Computed values

compound & symmetry & system & method & remark & result & experimental value \\
\hline
alpha-V2O5 & Pmmn & neutral V vacancy, 28-atom cell & PBE+D3(BJ) & - & theoretical largest gap near E$_{F}$ 0.584 eV; theoretical highest occupied to lowest unoccupied eigenvalue gap 0.584 eV & undoped V2O5 (orthorhombic Pmmn): optical gap 2.08 eV (powder, 300 K, UV-vis diffuse reflectance) \\
ordered Si$_{0.5}$Ge$_{2.5}$N$_{4}$ & Pm, #6 & neutral antisite Si on the Ge sublattice (Si$_\text{Ge}$) (site 1 of 5), 28 atoms per supercell, pure elements as reference & PBE & doubtful: it includes the strain energy of another functional's geometry & defect formation enthalpy ΔH$_{f}$ -2.90 eV & - \\
ordered Sn$_{0.125}$Ge$_{0.75}$Si$_{0.125}$ & P3m1, #156 & Al replacing Sn (Al$_\text{Sn}$), 1 out of 4 & GFN1-xTB (tight binding) & - & DOS within ~0.4 eV of E$_{F}$ 0.126 states/eV per atom & - \\
HfSnS$_{2}$Se$_{2}$ & P2/m, #10 & - & rev-vdW-DF2 & - & atomic volume 24.4 A^3/atom & - \\
osmium diantimonide (OsSb$_{2}$) & - & (100) thin film, approx. thickness 9 Å, Bi instead of the outermost Sb & PBEsol & - & theoretical band gap 0.00 eV & - \\
Ge$_{2}$P$_{2}$Te & P$\bar{3}$m1, #164 & ultrathin sheet, number of layers: 1 & PBE+D3(BJ) & - & work function φ 4.92 eV & - \\
PdNiGeSi & Pmn2$_{1}$, #31 & - & PET-OMat-S (machine-learned potential) & - & G$_{VRH}$ 50.24 GPa; VRH Young's modulus 134.2 GPa & - \\
Zr$_{2}$Nb$_{3}$SiCN$_{3}$ & Cm, #8 & - & MACE-MPA-0 (machine-learned potential) & doubtful: it relaxed to a cell whose proportions differ from the given one's by over 8% & B$_{0}$ 213 GPa & - \\
Ba$_{3}$CdO$_{4}$ & Pm$\bar{3}$m, #221 & - & MACE-MPA-0 (machine-learned potential) & - & B$_{0}$ 68 GPa & - \\
NaInTe$_{2}$ & I4/mcm, #140 & - & PET-OMat-S (machine-learned potential) & - & E$_{form}$ -0.59 eV per atom & - \\
TaW & Pm, #6 & - & PET-OMat-S (machine-learned potential) & - & atomic volume 17.1 A^3/atom & - \\
dinickel boride (Ni$_{2}$B) & I4/mcm, #140 & - & PBEsol & - & a 4.920 Å; c 4.208 Å & a = 4.99, c = 4.245 Å (CuAl2 type (C16), X-ray diffraction) \\
SrSnSe$_{2}$(11$\bar{2}$0) & R$\bar{3}$m, #166 & slab thickness = 4.4 Å & PBEsol & - & electron affinity (EA) 2.47 eV & - \\
Zr2Rh2BiSb & R3m & (11-20) surface, 6.8 Å film & PBE & - & mean distance to the closest neighbouring atom 2.689 Å; geometric slab thickness excluding atomic radii 5.086 Å; closest atom–atom distance 2.589 Å & - \\
Ti$_{3}$CoPt$_{2}$GeSi$_{2}$ & Amm2, #38 & - & PET-OMat-S (machine-learned potential) & - & atomic volume 14.7 A^3/atom & - \\
MgSi & P$\bar{1}$, #2 & Pb replacing Mg (Pb$_\text{Mg}$) (site 2 of 3), 1 out of 18 & PBE & doubtful: it includes the strain energy of another functional's geometry & substitution energy 0.74 eV & - \\